SCAN+rVV10 run on rutile-type IrO₂, +3.38% shear strain between [100] and [001] finished: density of states N(E) averaged over approximately EF ± 0.2 eV = 0.472 states/eV per atom, E(ε) − E(0) = 4.375 meV per atom, shear stress τ = 3.999 GPa
BEEF-vdW run on CsCl-type FeAl finished: density of states N(E) averaged over approximately EF ± 0.2 eV = 1.167 states/eV per atom, average electron speed at the Fermi level = 2.919 10⁵ m/s, spin polarisation near the Fermi level = -76.37 %, maximum spin magnetic moment on a single atom = 0.774 μ_B; vs measured: ordered moment = 0 μB (for Fe)
HSE12s+SOC run on orthorhombic C1 N3 Nb1 Zr3 in Amm2 (remark: doubtful: the k-mesh, or the interpolation on it, may be too coarse) finished: density of states N(E) averaged over approximately EF ± 0.2 eV = 0.262 states/eV per atom
r2SCAN meta-GGA run on Hf2PbN in P63/mmc finished: density of states N(E) averaged over approximately EF ± 0.2 eV = 0.400 states/eV per atom
r2SCAN+D3(BJ) run on orthorhombic Al1 C1 Y1 in Cmcm finished: density of states N(E) averaged over approximately EF ± 0.2 eV = 0.121 states/eV per atom
r2SCAN+SOC run on tetragonal Ag3 Ba1 Ga1 in I4mm finished: density of states N(E) averaged over approximately EF ± 0.2 eV = 0.471 states/eV per atom
r2SCAN+SOC run on orthorhombic B4 Nb3 Ti1 in Pmm2 finished: density of states N(E) averaged over approximately EF ± 0.2 eV = 0.263 states/eV per atom
r2SCAN+SOC run on tetragonal Ag3 La4 Pd1 in P4/mmm finished: density of states N(E) averaged over approximately EF ± 0.2 eV = 0.919 states/eV per atom
MS-PBEl run on tetragonal Ge1 P1 Ru2 Sr1 in I4mm finished: density of states N(E) averaged over approximately EF ± 0.2 eV = 0.462 states/eV per atom
GGA-PBEsol run on orthorhombic B1 N1 Ti2 in Cmcm, +0.75% shear strain between [100] and [010] finished: density of states N(E) averaged over approximately EF ± 0.2 eV = 0.359 states/eV per atom, E(ε) − E(0) = 0.235 meV per atom, shear stress τ = 1.051 GPa
r2SCAN-L run on rhombohedral C4 Mo1 Ti3 in R-3m finished: density of states N(E) averaged over approximately EF ± 0.2 eV = 0.287 states/eV per atom
r2SCAN+SOC run on orthorhombic Ca1 Cu1 In2 in Cmcm finished: density of states N(E) averaged over approximately EF ± 0.2 eV = 0.281 states/eV per atom
LAK run on tetragonal O4 Sc4 Zr1 in I4/m, on the lattice of Sc4ZrN4 finished: density of states N(E) averaged over approximately EF ± 0.2 eV = 0.495 states/eV per atom
r2SCAN+SOC run on monoclinic Se4 Sn2 Te2 V1 in C2/m (remark: not the ground state) finished: density of states N(E) averaged over approximately EF ± 0.2 eV = 0.591 states/eV per atom, maximum spin magnetic moment on a single atom = 1.848 μ_B, largest magnitude of the atomic orbital moment μL = 0.064 μ_B
DFT-LDA run on rhombohedral In1 Mg4 Zn2 in R-3m, on the lattice of Mg4Au2In finished: density of states N(E) averaged over approximately EF ± 0.2 eV = 0.369 states/eV per atom
GGA-PBEsol run on tetragonal Cu2 Pd1 Pt5 in I4/mmm finished: density of states N(E) averaged over approximately EF ± 0.2 eV = 0.850 states/eV per atom
LDA+SOC run on RuCu2Al in F-43m finished: density of states N(E) averaged over approximately EF ± 0.2 eV = 0.379 states/eV per atom
GAM run on cubic Ga1 Li1 Rh2 in Fm-3m, on the lattice of LiRh2Al finished: density of states N(E) averaged over approximately EF ± 0.2 eV = 0.767 states/eV per atom, average electron speed at the Fermi level = 4.883 10⁵ m/s
GGA-PBEsol run on tetragonal Cr4 Ru1 in I4/m, -1% biaxial strain in the (001) plane finished: density of states N(E) averaged over approximately EF ± 0.2 eV = 1.135 states/eV per atom, E(ε) − E(0) = 3.835 meV per atom, average in-plane stress (tensile positive) = -5.294 GPa
GGA-PBEsol run on monoclinic Ga1 La1 Si1 in C2/m finished: density of states N(E) averaged over approximately EF ± 0.2 eV = 0.499 states/eV per atom, unscreened plasma energy averaged over polarisation directions = 2.887 eV, orientation-averaged ρλ product = 25.03 10⁻¹⁶ Ω m²
HSE06 hybrid DFT run on Hf5Cu in P4/mmm finished: density of states N(E) averaged over approximately EF ± 0.2 eV = 0.745 states/eV per atom
rVV10 run on rhombohedral Se1 Te5 Ti3 in R3 finished: density of states N(E) averaged over approximately EF ± 0.2 eV = 0.496 states/eV per atom
r2SCAN+SOC run on tetragonal La1 Sb1 Zn2 in P4/mmm finished: density of states N(E) averaged over approximately EF ± 0.2 eV = 0.430 states/eV per atom, average electron speed at the Fermi level = 6.136 10⁵ m/s
MS2 run on orthorhombic Nb1 W2 in Cmmm, on the lattice of W2Mo finished: density of states N(E) averaged over approximately EF ± 0.2 eV = 0.422 states/eV per atom
DFT-LDA run on orthorhombic Al7 Cu1 in Pmmm, on the lattice of AgAl7 finished: density of states N(E) averaged over approximately EF ± 0.2 eV = 0.394 states/eV per atom
vdW-DF3-opt2 run on trigonal As2 La1 Pd2 Sr1 in P-3m1 finished: density of states N(E) averaged over approximately EF ± 0.2 eV = 0.286 states/eV per atom
DFT-LDA run on tetragonal O5 Ti4 in I4/m finished: density of states N(E) averaged over approximately EF ± 0.2 eV = 0.425 states/eV per atom
vdW-DF-C09 run on La2Au3Zn in Pmm2 finished: density of states N(E) averaged over approximately EF ± 0.2 eV = 0.738 states/eV per atom
r2SCAN meta-GGA run on orthorhombic Cs1 H2 Pt1 in Cmcm, on the lattice of FrPtH2 (remark: doubtful: the k-mesh, or the interpolation on it, may be too coarse) finished: density of states N(E) averaged over approximately EF ± 0.2 eV = 0.131 states/eV per atom
r2SCAN+rVV10 run on orthorhombic Si1 V1 in Pnma, on the lattice of TiSi finished: density of states N(E) averaged over approximately EF ± 0.2 eV = 0.857 states/eV per atom
HSE03 run on tetragonal Al2 Pt1 Rh1 in P4/mmm finished: density of states N(E) averaged over approximately EF ± 0.2 eV = 0.208 states/eV per atom, average electron speed at the Fermi level = 10.13 10⁵ m/s, arithmetic mean of the Voigt and Reuss shear moduli = 98.02 GPa, VRH-averaged elastic modulus E = 254.5 GPa, Poisson's ratio νH in the Hill approximation = 0.298, longitudinal sound speed in the polycrystalline material = 5.662 km/s
DFT-LDA run on rhombohedral C1 Ge1 Hf2 in R3m finished: density of states N(E) averaged over approximately EF ± 0.2 eV = 0.402 states/eV per atom, average electron speed at the Fermi level = 5.737 10⁵ m/s